r2SCAN run on TaSe2 (space group P63/mmc), freestanding sheet, layer count 4 finished: work function = 5.54 eV; vs experimental value: TaSe2 (P63/mmc): work function 5.5 eV (film, 4 layers, in-situ ultraviolet photoemission)
PBEsol run on (100) CoNiB2 surface (space group Pmn21), t_film = 8.9 Å finished: work function = 5.35 eV
PBE run on (001) MgPb surface (space group C2/m), t_film = 10.7 Å finished: work function = 3.83 eV
r2SCAN run on (100) NbW2CN2 surface (space group C2), t_film = 6.1 Å finished: work function = 3.37 eV
r2SCAN run on (010) Fe2Co surface (space group Fmmm), t_film = 9.9 Å finished: work function = 4.95 eV
PW91 run on MoSeTe (space group P3m1), freestanding sheet, layer count 4 (remark: doubtful) finished: work function = 4.09 eV
PBE run on (110) Ni5Li4Ga surface (space group P4/m), t_film = 8.8 Å finished: work function = 3.50 eV
vdW-DF-cx run on SnSTe (space group P3m1), freestanding sheet, layer count 3 (remark: doubtful) finished: work function = 4.91 eV
LDA run on BaSrBi (space group I4/mmm), (100) surface, 10.2 Å film finished: work function = 1.32 eV
r²SCAN+D3(BJ) run on WAsBr (space group P63mc), freestanding sheet, layer count 3 (remark: doubtful) finished: work function = 6.01 eV
RPBE run on (100) Pb2SnSe3 surface (space group Immm), t_film = 6.4 Å (remark: doubtful) finished: work function = 3.93 eV
r2SCAN run on (110) TiSiGe surface (space group F222), t_film = 8.4 Å finished: work function = 4.01 eV
PBEsol run on (11-20) GaBAsSb surface (space group R3m), t_film = 5.8 Å finished: work function = 4.97 eV
WC run on (111) L12 CuNi3 surface, t_film = 10.1 Å finished: work function = 5.18 eV
LDA run on (110) NbP surface (space group I41md), t_film = 4.7 Å finished: work function = 4.93 eV
PBEsol run on (100) Sn2Ge3 surface (space group C2/m), H-terminated 18.7 Å slab finished: work function = 4.42 eV